Simulation summary

Sn5S2Se3 (space group Immm), at 0.5 GPa
functional: DFT-PBEsol
volume: 25.0 Å³/atom

Sn2CdIn (space group Fm-3m)
functional: PET-OMAD-S (machine-learned potential)
elastic constant C11: 44.00 GPa
elastic constant C12: 54.55 GPa
elastic constant C44: 6.68 GPa

TaWMo4P6 (space group Pmm2)
functional: PET-MAD-S 1.6 (machine-learned potential)
remark: without LO-TO splitting
ω_max(Γ): 421 cm^-1

monoclinic Al2Ga2N3As (space group No. 8), +3% (010) biaxial strain
functional: PET-MAD-S 1.6 (machine-learned potential)
volume: 13.8 Å³/atom

sphalerite-type cadmium(II) selenide, at 6 GPa
functional: GW (G0W0 from PBE)
calculated band-gap energy: 1.51 eV
measured: CdSe (sphalerite, F-43m) at ambient pressure: band gap = 1.7 eV (300 K, direct)

cubic ZnNi4Zr (space group No. 216), +1.6% (110) biaxial strain
functional: DFT-PBEsol
D(E) averaged from about 0.2 eV below to about 0.2 eV above E_F: 0.629 states/eV per atom
total energy per atom referenced to zero strain: 6.011 meV/atom
avg. in-plane stress (+ = tension): 4.820 GPa

tetragonal ditantalum pentoxide (Ta2O5) (space group No. 139)
functional: DFT-PBE
calculated band-gap energy: 1.76 eV
measured: Ta2O5 (phase not stated): band gap = 4.0 eV (n-type)

orthorhombic TaBiBa2O6 (space group No. 38)
functional: DFT-PBEsol
ρ: 7.572 g/cm³
average nearest-neighbour interatomic distance: 2.149 Å
a: 8.310 Å
lattice parameter b: 6.278 Å
cell parameter along the c axis: 6.395 Å
average distance from the Ba site to its 3 nearest neighbors: 2.784 Å

orthorhombic LiKH2O2 (space group No. 38), at 6 GPa
functional: HSE06@PBE
calculated band-gap energy: 5.28 eV

trigonal GaInN2 (space group No. 156), -0.75% strain applied along the [1-100] axis
functional: PET-MAD-S 1.6 (machine-learned potential)
lowest Γ-point phonon frequency excluding acoustic modes (imaginary reported as negative): 110.9 cm^-1

In2GaAlSe6 (space group Cm)
functional: HSE06@PBE
calculated lowest direct band-gap energy E_dir: 1.504 eV

kyawthuite (bismuth antimonate), +2% (001) biaxial strain
functional: DFT-PBEsol
remark: without LO-TO splitting
ω_max(Γ): 725 cm^-1
measured: unstrained BiSbO4 (C2/c): highest zone-centre phonon = 783 cm⁻¹ (powder, Raman)

tetragonal ZnBeS2 (space group No. 122)
functional: DFT-PBEsol
calculated lowest direct band-gap energy E_dir: 3.185 eV

orthorhombic SiPN3 (space group No. 38)
functional: DFT (r2SCAN)
volume: 10.8 Å³/atom

monoclinic NiCo2PtSi8 (space group No. 12)
functional: DFT (r2SCAN)
average distance from the Pt site to its 8 nearest neighbors: 2.465 Å

trigonal MoTaS3Se (space group No. 156), +2% (0001) biaxial strain
functional: PBE+D3(BJ)
volume: 19.2 Å³/atom

Ru11Pt (space group Pmm2), -0.75% uniaxial strain along [100]
functional: DFT (r2SCAN)
longest Pt bond length in the first coordination shell: 2.714 Å
avg. transverse strain ε_T: 0.186 %

α-cristobalite silicon(IV) oxide, +3% equibiaxial strain in (110), other strain components zero
functional: DFT (LDA)
directionally averaged hole effective mass (harmonic mean): 1.745 m₀

hexagonal ReMoTe4 (space group No. 187)
functional: TPSS
D(E) averaged from about 0.2 eV below to about 0.2 eV above E_F: 0.500 states/eV per atom
spin polarisation of the electronic states near the Fermi level: 38.77 %
highest spin magnetic moment among all atomic sites: 0.671 μ_B

tetragonal GaInCu2S4 (space group No. 82), -1.5% (001) biaxial strain
functional: PBEsol0
calculated lowest direct band-gap energy E_dir: 2.115 eV

monoclinic PtZrSe4 (space group No. 10), +1.5% strain applied along the [100] axis
functional: PBE+D3(BJ)
a: 5.978 Å
lattice parameter b: 3.748 Å
cell parameter along the c axis: 6.014 Å
ρ: 7.432 g/cm³
average nearest-neighbour interatomic distance: 2.584 Å
min. Zr–1NN distance: 2.668 Å

InAlPSb (space group R3m), +1% biaxial strain in the (0001) plane
functional: DFT (LDA)
D(E) averaged from about 0.2 eV below to about 0.2 eV above E_F: 0.062 states/eV per atom
total energy per atom referenced to zero strain: 1.764 meV/atom
avg. in-plane stress (+ = tension): 1.109 GPa

monoclinic NiFeO2 (space group No. 12)
functional: SCAN
calculated band-gap energy: 0.00 eV

rhombohedral AgIr (space group No. 166)
functional: DFT (LDA)
formation energy: 0.37 eV/atom

rhombohedral zinc silicon nitride (ZnSiN2) (space group No. 166)
functional: vdW-DF2
B_0: 184 GPa

tetragonal Cu2CN2 (space group No. 139), -2.25% equibiaxial strain in (100), other strain components zero
functional: DFT-PBEsol
static k value: 13.0

monoclinic Al3InP2As2 (space group No. 6), +0.8% (001) biaxial strain
functional: MS2
electron band mass: 0.34 m₀

LiSc (space group P4/nmm), P4/nmm order with 50% unlike pairs
functional: r2SCAN+D3(BJ)
volume: 21.0 Å³/atom

monoclinic Zr3HfN4 (space group No. 12), -2.4% strain applied along the [100] axis
functional: vdW-DF-cx
D(E) averaged from about 0.4 eV below to about 0.4 eV above E_F: 0.293 states/eV per atom

TiO2 (space group P42/mnm), on the lattice of SnO2
functional: DFT (r2SCAN)
modulus of rigidity (Hill average): 84.73 GPa
modulus of elasticity (Hill average): 200.2 GPa
elastic constant C11: 157.8 GPa
elastic constant C12: 37.98 GPa
elastic constant C13: 87.39 GPa
measured: unstrained TiO2 (rutile, P42/mnm): shear modulus = 113.1 GPa, Young's modulus = 283 GPa (ceramic), C11 = 266 GPa (single crystal), C12 = 176 GPa (single crystal, 293 K), C13 = 147 GPa (single crystal)

tetragonal SnHfSr2O6 (space group No. 124)
functional: DFT-PBEsol
relative energy vs. I4/m ordering: 5.489 meV/atom

monoclinic Sn2CoCr (space group No. 10)
functional: DFT (LDA)
magnetic moment: 0.48 μ_B/atom